{"compound": "Pd₂PtSe₃Te₃", "space_group": "#156", "system": "neutral Pd vacancy (site 1 of 2), periodic cell with 36 atoms", "method": "r²SCAN", "density of states N(E) averaged over approximately EF ± 0.4 eV [states/eV per atom]": 0.412}
{"compound": "Au₆MgZn₅", "space_group": "#12", "system": "neutral C interstitial, periodic cell with 24 atoms", "method": "PBEsol", "density of states N(E) averaged over approximately EF ± 0.4 eV [states/eV per atom]": 0.269}
{"compound": "In2AlN2As", "space_group": "P3m1", "system": "Se substituting for As, 1 in 4", "method": "PBEsol", "density of states N(E) averaged over approximately EF ± 0.4 eV [states/eV per atom]": 0.074}
{"compound": "AgBa₂Cu", "space_group": "#2", "system": "neutral Ag vacancy, periodic cell with 32 atoms", "method": "HSE06", "density of states N(E) averaged over approximately EF ± 0.4 eV [states/eV per atom]": 0.645}
{"compound": "CsCl-type MnRh", "system": "neutral Rh vacancy, periodic cell with 32 atoms", "method": "r²SCAN", "density of states N(E) averaged over approximately EF ± 0.4 eV [states/eV per atom]": 0.776, "spin polarization P close to the Fermi level [%]": 55.60, "total spin magnetic moment of the cell [Bohr magnetons]": 65.78, "largest atomic spin magnetic moment [Bohr magnetons]": 3.698}
{"compound": "C₄Hf₄Zr", "space_group": "#87", "system": "P on the C site, 1-in-16 replacement", "method": "HSE06", "density of states N(E) averaged over approximately EF ± 0.4 eV [states/eV per atom]": 0.240}
{"compound": "Heusler AlCo₂Ta", "method": "LDA", "density of states N(E) averaged over approximately EF ± 0.4 eV [states/eV per atom]": 0.739, "spin polarization P close to the Fermi level [%]": -4.95, "largest atomic spin magnetic moment [Bohr magnetons]": 0.760, "magnetocrystalline anisotropy K per atom (K > 0 for an easy axis) [meV/atom]": 0.000, "uniaxial magnetocrystalline anisotropy constant Ku (positive for easy axis) [MJ/m³]": 0.000, "orbital magnetic moment of the most magnetic element [Bohr magnetons]": 0.050, "expt.": "ordered moment 0.75 μB (for Co)"}
{"compound": "SnGeTe3", "system": "Al substituting for Ge in a sheet, 1 in 6", "method": "MS1", "remark": "doubtful: the average over energy may be far from the value at the Fermi level itself, and can even change the other way", "density of states N(E) averaged over approximately EF ± 0.4 eV [states/eV per atom]": 0.382}
{"compound": "Ba₈Bi₅Se", "space_group": "#82", "method": "HSE06", "density of states N(E) averaged over approximately EF ± 0.4 eV [states/eV per atom]": 0.586}
{"compound": "Co₂La₃Sn₇", "space_group": "#10", "system": "Ni on the Co site, 1-in-4 replacement", "method": "r²SCAN", "density of states N(E) averaged over approximately EF ± 0.4 eV [states/eV per atom]": 0.565}
{"compound": "L10 CoPt", "system": "Mg on the Pt site, 1-in-16 replacement", "method": "r²SCAN", "density of states N(E) averaged over approximately EF ± 0.4 eV [states/eV per atom]": 0.834, "spin polarization P close to the Fermi level [%]": -65.73, "total spin magnetic moment of the cell [Bohr magnetons]": 38.33, "largest atomic spin magnetic moment [Bohr magnetons]": 2.166}
{"compound": "gray tin (Sn)", "system": "substitutional Lu atom, 1-in-32 replacement", "method": "SG4", "density of states N(E) averaged over approximately EF ± 0.4 eV [states/eV per atom]": 0.217}